Crystal, Symmetry, System, Method, Remark, Result, experiment
tetragonal perovskite lead titanate, -, "Ru dopant on a Pb site, 1 in 8", PBEsol+DMFT, -, largest lasting moment of a d shell in the paramagnet 1.887 μB; largest instantaneous moment of a d shell 2.135 μB, -
monoclinic S4SnZr, "P21, no. 4", "vanadium dopant on a Zr site, 1 in 4", PET-OMat-S (machine-learned potential), -, substitution energy 2.71 eV, -
Ba2Hf3O8, C2/m, "S substituting for O (site 1 of 3), 1 in 16", MACE-MPA-0 (machine-learned potential), -, substitution energy 3.15 eV, -
tetragonal CuHfPdSi2, "I-4m2, no. 119", "(100) slab, 7.5 Å film", v2-sregTM, -, density of states within about 0.2 eV of the Fermi level 0.395 states/eV per atom, -
orthorhombic BaCoSi2, "Pmmn, no. 59", "(100) slab, 3.9 Å film", DFT-LDA, -, density of states within about 0.2 eV of the Fermi level 0.795 states/eV per atom, -
tetragonal CoNiPdPt, "I-4m2, no. 119", "(100) slab, 5.6 Å film", GGA-PBEsol, -, magnetic moment 0.92 μB per atom, -
rock-salt cadmium oxide, -, -, GGA-PBEsol, doubtful: two programs disagree under PBEsol, refractive index at 193 nm 2.034, refractive index 2.55 (at 589 nm)
Sc4RhPd2Au, R-3m, -, HSE06 hybrid DFT, -, density of states within about 0.4 eV of the Fermi level 0.475 states/eV per atom, -
tetragonal AuMg4Pd5, "P4/mmm, no. 123", -, r2SCAN+rVV10, -, density of states within about 0.2 eV of the Fermi level 0.273 states/eV per atom, -
powellite (calcium molybdate), -, "Ba dopant on a Ca site, 1 in 8", DD-RSH-CAM, -, calculated widest gap near the Fermi level 6.562 eV; calculated gap between filled and empty levels 6.562 eV, "undoped CaMoO4 (tetragonal scheelite, I41/a): band gap 4.5 eV (single crystal, optical absorption)"
tetragonal calcium tungstate, "I41/amd, no. 141", "vanadium dopant on a W site, 1 in 6", GGA-PBEsol, -, net spin moment of the cell 1 μB; largest spin moment on one atom 0.205 μB, -
orthorhombic CoFe5Pt4, "Pmmm, no. 47", "Pd dopant on a Co site, 1 in 4", GGA-PBEsol, -, substitution energy -0.26 eV, -